compound	symmetry	case	method	remark	result	measured
InCu3	P-3m1, #164	under 4 GPa pressure	WC	-	volume 13.8 Å³ per atom	-
beta-AlCo	-	-	PW91	-	density of states within about 0.2 eV of the Fermi level 0.429 states/eV per atom; mean Fermi velocity 2.809 10⁵ m/s	-
RuNbN2	P2/m	on the lattice of TaNbN2	LDA	-	mean distance to the nearest neighbour 2.056 Å; mean distance from the Ru site to its 6 nearest neighbours 2.190 Å	-
Ta2WMoS8	Pmm2	-3% biaxial strain in the (010) plane	r²SCAN+D3(BJ)	-	longest distance from S to its first shell of neighbours 2.438 Å; strain normal to the (010) plane 0.694 %	-
CuSe	P4/nmm	+0.8% biaxial strain in the (001) plane	LDA	-	density of states within about 0.2 eV of the Fermi level 0.659 states/eV per atom; energy relative to the unstrained cell 0.610 meV/atom; mean in-plane stress, positive in tension 0.769 GPa	-
WMoS2Se2	P-6m2	-	LDA	doubtful	mean electronic relative permittivity 13.48	-
NbP	I41md, #109	(001) in-plane biaxial strain of -1%	MACE-MPA-0 (machine-learned potential)	-	lowest optical phonon at the zone centre (negative if imaginary) 143.9 cm⁻¹	-
Cd4TeSeS2	Cm, #8	-	MS2	-	electron effective mass 0.11 electron masses	-
TiO2	P42/mnm, #136	lattice parameters set to SnO2 values	PBEsol	-	theoretical smallest direct gap 1.552 eV	unstrained TiO2 (rutile, P42/mnm): smallest direct gap 3.2 eV
YLiOSe	P3m1	-	PBE	-	electron effective mass 0.83 electron masses	-
MoWN2	Pmm2, #25	(001) in-plane biaxial strain of +3%	r2SCAN	-	density of states within about 0.2 eV of the Fermi level 0.539 states/eV per atom; mean Fermi velocity 5.243 10⁵ m/s	-
TiCrCN	R3m, #160	(0001) in-plane biaxial strain of -3%	optB88-vdW	doubtful	magnetic moment 0.24 μB per atom	-
ZrO2	P42/nmc, #137	-2% [110] uniaxial strain	PET-OMat-S (machine-learned potential)	-	energy relative to the unstrained cell 5.726 meV/atom; uniaxial stress, positive in tension -7.875 GPa	-
Pt3FeB4	Cm, #8	-	PBE	doubtful: it includes the strain energy of another functional's geometry	formation energy 0.02 eV per atom	-
CaMnO3	Pm-3m	at 5 GPa	PBE	-	theoretical band gap 0.72 eV	CaMnO3 (Pnma) at ambient pressure: band gap 1.55 eV (onset of optical conductivity)
VZrHf2Se8	P-3m1, #164	-	rVV10	-	formation energy -1.10 eV per atom	-
FeInNAs	P3m1, #156	-	r²SCAN+rVV10	-	density of states within about 0.2 eV of the Fermi level 0.478 states/eV per atom	-
WNbO4	Cmmm, #65	+2.25% [001]/[100] shear strain	PBEsol	-	energy relative to the unstrained cell 2.435 meV/atom; shear stress 3.048 GPa	-
TaSiC2	P63mc	-	r2SCAN	-	density of states at the Fermi level 0.328 states/eV per atom	-
SnHfS3Se	P3m1, #156	-	rVV10	-	volume 24.1 Å³ per atom	-
Zn3Hg2S3Se2	R3m, #160	-	PBE	-	volume 24.1 Å³ per atom	-
vacancy-ordered double perovskite PtK2Br6	-	(001) in-plane biaxial strain of -1.5%	SevenNet-l3i5 (machine-learned potential)	-	energy relative to the unstrained cell 0.806 meV/atom; mean in-plane stress, positive in tension -0.270 GPa	-
Sn3SSeTe	P3m1, #156	-	PET-MAD-S 1.6 (machine-learned potential)	-	formation energy -0.36 eV per atom	-
Co9EuSi4	I4/mcm, #140	-	PBE+U	-	magnetic moment 0.14 μB per atom	-
NbMo3S8	Imm2	+1.6% biaxial strain in the (010) plane	PBE+D3(BJ)	doubtful	density of states within about 0.4 eV of the Fermi level 0.235 states/eV per atom	-
Bi2ScSbTe6	-	sheet	PBEsol	doubtful	electron affinity 4.64 eV	-
AlCuBe4	F-43m, #216	(110) in-plane biaxial strain of -1.5%	PBE	-	density of states within about 0.2 eV of the Fermi level 0.137 states/eV per atom; energy relative to the unstrained cell 4.381 meV/atom; mean in-plane stress, positive in tension -4.904 GPa	-
ScGe2SbSe5	P3m1, #156	-	PBEsol	-	theoretical band gap 0.56 eV	-
GeSi3	Cmcm, #63	+1.5% [001] uniaxial strain	Tersoff (force field)	-	energy relative to the unstrained cell 2.059 meV/atom; uniaxial stress, positive in tension 2.141 GPa	-
Sr2PbTiO6	P4mm	-	SevenNet-0 (machine-learned potential)	doubtful: it relaxed to a cell whose proportions differ from the given one's by over 8%; without LO-TO splitting	highest zone-center phonon 822 cm⁻¹	-
SnBiInSe4	-	sheet	PBE	doubtful	electron affinity 5.03 eV	-
Ni2RuSi6	P-3m1, #164	-	rSCAN	doubtful: it includes the strain energy of another functional's geometry	formation energy -0.33 eV per atom	-